Computed values

r2SCAN predicts that MgZn$_{2}$WO$_{6}$ (R3, #146) has a V/N of 10.6 Å³/atom. vdW-DF-cx predicts that BaSrIr (R$\bar{3}$m, #166) has a V/N of 31.5 Å³/atom. r²SCAN+rVV10 predicts that CuInZrSe$_{2}$S (P$\bar{3}$m1, #164) has a V/N of 22.4 Å³/atom. revTPSS gives Ti$_{4}$GaGe (P$\bar{6}$, #174) a V/N of 16.1 Å³/atom. r2SCAN predicts that TlCaN (P4/nmm, #129) has a V/N of 19.2 Å³/atom. r2SCAN gives orthorhombic GdAlO$_{3}$ a V/N of 10.4 Å³/atom. Measurements on it find a volume of 10.38 Å³/atom (295 K, diffraction). r²SCAN+rVV10 gives W2O3(PO4)2 (P42/m) a V/N of 13.5 Å³/atom. r2SCAN predicts that Zr5Ti4N10 (P-1) has a V/N of 11.3 Å³/atom. r²SCAN+rVV10 predicts that CsAgHg2Si2Te6 (P-1) has a V/N of 34.2 Å³/atom. r²SCAN+U gives La4GeV3O16 (C222) a V/N of 15.3 Å³/atom. r2SCAN predicts that V$_{5}$S$_{6}$ (C2/m, #12) has a V/N of 16.5 Å³/atom. PBEsol gives NaLi$_{5}$Co$_{8}$Al$_{10}$ (P4mm, #99) a V/N of 14.2 Å³/atom. r2SCAN predicts that CuAl$_{7}$Ta$_{16}$O$_{48}$ (Cmmm, #65) has a V/N of 10.8 Å³/atom. r²SCAN+rVV10 gives Na$_{4}$Sn$_{3}$GeP$_{4}$ (P3m1, #156) a V/N of 24.4 Å³/atom. r2SCAN gives β-CdP$_{2}$ a V/N of 23.4 Å³/atom. As measured, CdP2 (P43212) has a volume of 23.04 Å³/atom (diffraction). r2SCAN gives Ba$_{3}$Sc$_{10}$Ru$_{8}$ (P4/mmm, #123) a V/N of 25.6 Å³/atom.